| Formula | Symmetry | Case | Method | Remark | Result | observed |
|---|---|---|---|---|---|---|
| α-zirconium monosilicide | - | biaxially strained by +1.5% in the (001) plane | PET-OMat-S (machine-learned potential) | - | E_strained − E_unstrained 6.672 meV atom⁻¹; mean biaxial stress (tension positive) 3.945 GPa | - |
| monoclinic hafnium tantalum niobium nitride Hf2TaNbN4 | P2/m, no. 10 | at a pressure of 8 GPa | PBE | - | mean density of states in a window of roughly ±0.2 eV centred on EF 0.330 states/eV per atom | - |
| rhombohedral magnesium zinc tin oxide MgZnSn2O6 | R3, no. 146 | biaxially strained by -1.5% in the (0001) plane | PBEsol | - | εzz (z normal to the (0001) plane) 1.260 % | - |
| cubic Cs2NaYF6 (cesium sodium yttrium fluoride) | Fm-3m, no. 225 | - | PBE0@PBE | - | computed lowest direct band-gap energy E_dir 10.60 eV | - |
| monoclinic hafnia | - | - | HSEsol | - | computed band-gap energy 5.48 eV | band gap = 5.9 eV |
| orthorhombic copper tantalum sulfide CuTaS3 | Pnma, no. 62 | uniaxial strain ∥ [001]: -2.25% | GLLB-SC | - | computed lowest direct band-gap energy E_dir 0.955 eV | CuTaS3 (Pnma): optical gap = 1.0 eV (roughly, at an unstated temperature, by diffuse reflectance, on a powder) |
| trigonal TaSiC2 | P3m1, no. 156 | biaxially strained by -1% in the (0001) plane | PBE | - | εzz (z normal to the (0001) plane) 0.555 % | - |
| CuAu-ordered GaInP2 | P-4m2, no. 115 | biaxially strained by +0.8% in the (001) plane | HSE06@PBE | - | computed band-gap energy 1.71 eV | GaInP2 (phase not stated): band gap = 1.83 eV (p-type) |
| monoclinic InBN2 | Cm, no. 8 | uniaxial strain ∥ [010]: +1% | TPSS | doubtful: the gap is so narrow that the bands may be crossed or inverted | computed band-gap energy 0.09 eV | - |
| ScAlN2 | Cm | -1.5% uniaxial strain along [001] | PBEsol | - | electron effective mass m* 0.85 m_0 | - |
| tetragonal CuGaS2 (copper gallium sulfide) | P4/mmm, no. 123 | uniaxial strain ∥ [001]: +1% | CHGNet 0.3.0 (machine-learned potential) | - | lowest optical phonon frequency at Γ (imaginary shown as negative) -167.6 cm-1 | - |
| monoclinic W5Mo3 intermetallic | P2, no. 3 | [001]–[010] shear strain: +1.12% | SevenNet-0 (machine-learned potential) | - | E_strained − E_unstrained 0.128 meV atom⁻¹; τ 0.222 GPa | - |